Simulation summary

magnesium metagermanate ilmenite; HSE; theoretical least direct gap 6.08 eV [measured: MgGeO3 (Pbca): optical gap 5.68 eV (polycrystal, 295 K, diffuse reflectance)]
KUO3 (Pm-3m); HSE; theoretical least direct gap 3.77 eV
cubic barium metastannate; HSE; theoretical least direct gap 2.93 eV; theoretical band gap with spin-orbit coupling 2.49 eV [measured: smallest direct gap 3.57 eV (cubic perovskite, single crystal, 300 K, STEM-EELS), band gap 3.0 eV (perovskite, approximate)]
SrCa2Ti2O7 (Cmc21); r²SCAN; theoretical least direct gap 2.63 eV